Calculated properties

delafossite CuCrO2 / HSE06 (remark: in its own antiferromagnetic order) / net magnetic moment μ 0.00 Bohr magnetons per atom
Heusler Co2MnSi [Fm-3m] / optB86b-vdW / net magnetic moment μ 1.25 Bohr magnetons per atom; vs experimental value: saturation moment per atom 1.268 μB (L2_1 full Heusler, 4 K, neutron diffraction)
Cs [Im-3m] / PBE / net magnetic moment μ 0.00 Bohr magnetons per atom
Ba3NiSb2O9 [P63mc] / revPBE (remark: in its own antiferromagnetic order) / net magnetic moment μ 0.00 Bohr magnetons per atom
cubic Laves phase LaRh2 / SCAN / net magnetic moment μ 0.00 Bohr magnetons per atom
chromite (FeCr2O4) / optB88-vdW / net magnetic moment μ 0.14 Bohr magnetons per atom; vs experimental value: saturation moment per atom 0.11 μB (spinel)
VAu2 [Cmcm] / PBE (remark: in its own antiferromagnetic order) / net magnetic moment μ 0.00 Bohr magnetons per atom
Co2FeSi [Fm-3m] / vdW-DF2 / net magnetic moment μ 1.37 Bohr magnetons per atom; vs experimental value: saturation moment per atom 1.492 μB (L2_1 Heusler, 5 K, SQUID magnetometry)